Simulation summary

As measured, YAlO3 (Pnma) has a bulk modulus of 192 GPa (isothermal equation of state from diffraction to 8.8 GPa). At the PBEsol level, YAlO3 (space group R32) shows a bulk modulus K of 182 GPa.

At the PET-MAD-S 1.6 (machine-learned potential) level, Au2Na (space group Fd-3m) shows a bulk modulus K of 74 GPa.

Experimentally, Mg (P63/mmc) has a bulk modulus of 35.6 GPa (polycrystal). At the MACE-MPA-0 (machine-learned potential) level, Mg (magnesium) (space group Im-3m) shows a bulk modulus K of 39 GPa.

At the PBE level, L12 TiPd3 (space group Pm-3m) (on the lattice of TiZn3) shows a bulk modulus K of 180 GPa.